{"formula": "Ce2HfGeN5", "sg": "Cmc21", "xc": "HSE06", "magnitude of the largest Ce magnetic moment within atomic spheres [μB]": 0.86}
{"formula": "RbCe₂Br₈", "sg": "P-1, no. 2", "xc": "HSE06", "magnitude of the largest Ce magnetic moment within atomic spheres [μB]": 0.64}
{"formula": "MgCr3(SO4)6", "sg": "P1", "xc": "HSE06", "magnitude of the largest Cr magnetic moment within atomic spheres [μB]": 2.45}
{"formula": "CsMgNiCl₆", "sg": "C2, no. 5", "xc": "HSE06", "magnitude of the largest Ni magnetic moment within atomic spheres [μB]": 1.06}
{"formula": "NiSeO₂", "sg": "P1, no. 1", "xc": "HSE06", "magnitude of the largest Ni magnetic moment within atomic spheres [μB]": 1.65}
{"formula": "Ag₃MoBr₂Cl₆", "sg": "C2/m, no. 12", "xc": "HSE06", "magnitude of the largest Mo magnetic moment within atomic spheres [μB]": 1.79, "magnitude of the largest Ag magnetic moment within atomic spheres [μB]": 0.25, "magnitude of the largest Br magnetic moment within atomic spheres [μB]": 0.22}
{"formula": "CsAcW2O7", "sg": "P4/mmm", "xc": "HSE06", "magnitude of the largest W magnetic moment within atomic spheres [μB]": 0.29}
{"formula": "Sr₂YF₈", "sg": "P-1, no. 2", "xc": "HSE06", "magnitude of the largest F magnetic moment within atomic spheres [μB]": 0.57}
{"formula": "Sc₂VO₅", "sg": "Pna2₁, no. 33", "xc": "HSE06", "magnitude of the largest V magnetic moment within atomic spheres [μB]": 0.73}
{"formula": "MgTi4S8", "sg": "R-3m", "xc": "HSE06", "magnitude of the largest Ti magnetic moment within atomic spheres [μB]": 0.71}
{"formula": "Lu₂V₂O₇", "sg": "P1, no. 1", "experimental value": "Lu2V2O7 (Fd-3m): ordered moment 0.97 μB (powder, for V, 5 K, SQUID saturation moment per V)", "xc": "HSE06", "magnitude of the largest V magnetic moment within atomic spheres [μB]": 1.34}
{"formula": "AgMg2WO6", "sg": "P21/c", "xc": "HSE06", "magnitude of the largest Ag magnetic moment within atomic spheres [μB]": 0.46, "magnitude of the largest O magnetic moment within atomic spheres [μB]": 0.12}
{"formula": "Na₂ScTiS₄", "sg": "P2/m, no. 10", "xc": "HSE06", "magnitude of the largest Ti magnetic moment within atomic spheres [μB]": 0.82}
{"formula": "Ba₃CrTi₂O₉", "sg": "C2/m, no. 12", "xc": "HSE06", "magnitude of the largest Cr magnetic moment within atomic spheres [μB]": 1.72}
{"formula": "Ag₃Ni₃PtO₈", "sg": "C2/m, no. 12", "xc": "HSE06", "magnitude of the largest Ni magnetic moment within atomic spheres [μB]": 1.26, "magnitude of the largest O magnetic moment within atomic spheres [μB]": 0.15}
{"formula": "CsHgF4", "sg": "C2/c", "xc": "HSE06", "magnitude of the largest Hg magnetic moment within atomic spheres [μB]": 0.35, "magnitude of the largest F magnetic moment within atomic spheres [μB]": 0.19}
{"formula": "Sr₃Al₂VO₉", "sg": "P-3m1, no. 164", "xc": "HSE06", "magnitude of the largest O magnetic moment within atomic spheres [μB]": 0.25}
{"formula": "Cs4K2CuSi2O8", "sg": "P42/mnm", "xc": "HSE06", "magnitude of the largest Cu magnetic moment within atomic spheres [μB]": 0.68}
{"formula": "Cs3AgHg2F9", "sg": "P-3m1", "xc": "HSE06", "magnitude of the largest Ag magnetic moment within atomic spheres [μB]": 0.52}
{"formula": "Mg₂Mn₃O₈", "sg": "Pmn2₁, no. 31", "xc": "HSE06", "magnitude of the largest Mn magnetic moment within atomic spheres [μB]": 2.62}
{"formula": "Yb₂GaAsO₆", "sg": "C2/m, no. 12", "xc": "HSE06", "magnitude of the largest Yb magnetic moment within atomic spheres [μB]": 0.27}
{"formula": "SrMgV(PO₄)₂", "sg": "P-1, no. 2", "xc": "HSE06", "magnitude of the largest V magnetic moment within atomic spheres [μB]": 2.21}
{"formula": "Tl₂AgBr₂Cl₂", "sg": "Pmm2, no. 25", "xc": "HSE06", "magnitude of the largest Ag magnetic moment within atomic spheres [μB]": 0.33, "magnitude of the largest Br magnetic moment within atomic spheres [μB]": 0.14, "magnitude of the largest Cl magnetic moment within atomic spheres [μB]": 0.10}
{"formula": "Ca₈Ru₃N₈", "sg": "C2/m, no. 12", "xc": "HSE06", "magnitude of the largest Ru magnetic moment within atomic spheres [μB]": 0.41, "magnitude of the largest N magnetic moment within atomic spheres [μB]": 0.15}